r2SCAN run on UFeSi2 in Immm (remark: the magnetic order is undecided) finished: largest atomic moment = 2.18 μB, magnetisation = 0.19 T, size of the spin polarisation at Fermi level = 40 %
r2SCAN run on BeMnTa in Imma finished: largest atomic moment = 2.48 μB, magnetisation = 0.00 T, size of the spin polarisation at Fermi level = 0.0 %, lead of parallel spins over the best other order = -149.5 meV per magnetic atom
PBE run on CrAsO3 in Pnma finished: largest atomic moment = 2.35 μB, magnetisation = 0.00 T, lead of parallel spins over the best other order = -10 meV per magnetic atom
r2SCAN+U run on CrCaF4 in P4/mcc finished: largest atomic moment = 2.88 μB, magnetisation = 0.00 T, lead of parallel spins over the best other order = -181 meV per magnetic atom
r2SCAN+U run on brownmillerite-type Co2La2O5 finished: largest atomic moment = 2.51 μB, magnetisation = 0.00 T, lead of parallel spins over the best other order = -56 meV per magnetic atom
r2SCAN run on Fe2NiAl in P42/mmc finished: largest atomic moment = 2.90 μB, magnetisation = 1.36 T, size of the spin polarisation at Fermi level = 48 %, lead of parallel spins over the best other order = 114 meV per magnetic atom; vs experimental value: Fe2NiAl (inverse Heusler, Hg2CuTi type, F-43m): saturation moment per atom 1.115 μB (SQUID magnetometry)
r2SCAN run on LiCuSbO4 in P2/c finished: largest atomic moment = 0.65 μB, magnetisation = 0.00 T, lead of parallel spins over the best other order = -10 meV per magnetic atom
r2SCAN+U run on FeBaKO3 in Cmce finished: largest atomic moment = 3.65 μB, magnetisation = 0.00 T, lead of parallel spins over the best other order = -157 meV per magnetic atom
r2SCAN run on NaPbTiOsO6 in Cm finished: largest atomic moment = 1.13 μB, magnetisation = 0.00 T, size of the spin polarisation at Fermi level = 0.0 %, lead of parallel spins over the best other order = -172 meV per magnetic atom
r2SCAN run on Al2ZnCuMn4 in P4/mmm finished: largest atomic moment = 3.61 μB, magnetisation = 0.00 T, size of the spin polarisation at Fermi level = 0.0 %, lead of parallel spins over the best other order = -5 meV per magnetic atom
r2SCAN+rVV10 run on Eu2PO3N in Cmc21 finished: largest atomic moment = 6.71 μB, magnetisation = 1.60 T, lead of parallel spins over the best other order = 13 meV per magnetic atom
r2SCAN+U run on Fe2Li5O8 in P2 finished: largest atomic moment = 2.49 μB, magnetisation = 0.00 T, lead of parallel spins over the best other order = -39 meV per magnetic atom